Computed values

At the r2SCAN level, Co3RhSi2 [P4/nmm] shows an E_f of -0.36 eV/atom.
According to r2SCAN+rVV10, scandium(III) telluride [C2/m] has a mean atomic volume of 29.7 Å³ per atom. When Sc2Te3 (Fddd) is measured, the volume is 29.41 Å³/atom (298 K, diffraction).
According to r2SCAN, a (110) slab of FeNi2Ge2 [Cm] has a surface energy per unit area of 1.38 J/m2.
According to r2SCAN+U, BaYNiO4 [Pnma] has an E_f of -2.64 eV/atom.
According to a learned potential, on a structure that the potential relaxed and DFT didn't, V2Fe3OsBeSi [Pmm2] has a V_MLIP (MLIP-relaxed geometry, not DFT-relaxed) of 11.21 Å³ per atom, a MLFF formation energy E_form of the MLFF-optimised structure without DFT re-optimisation of -0.307 eV/atom and a MLIP energy above competing phases (MLIP-relaxed structure, no DFT relaxation) of 35 meV per atom.
According to PBEsol, the (10-11) surface of TiCrGe [P-62m] has a surface energy per unit area of 2.33 J/m2.
According to r2SCAN, Ti3CrFe2N [Fd-3m] has an E_f of -0.64 eV/atom.
At the PBEsol level, Sc2V5Fe4Ni2Sb7 [I-4m2] shows a G of 55 GPa and an elastic modulus (E) of 147 GPa.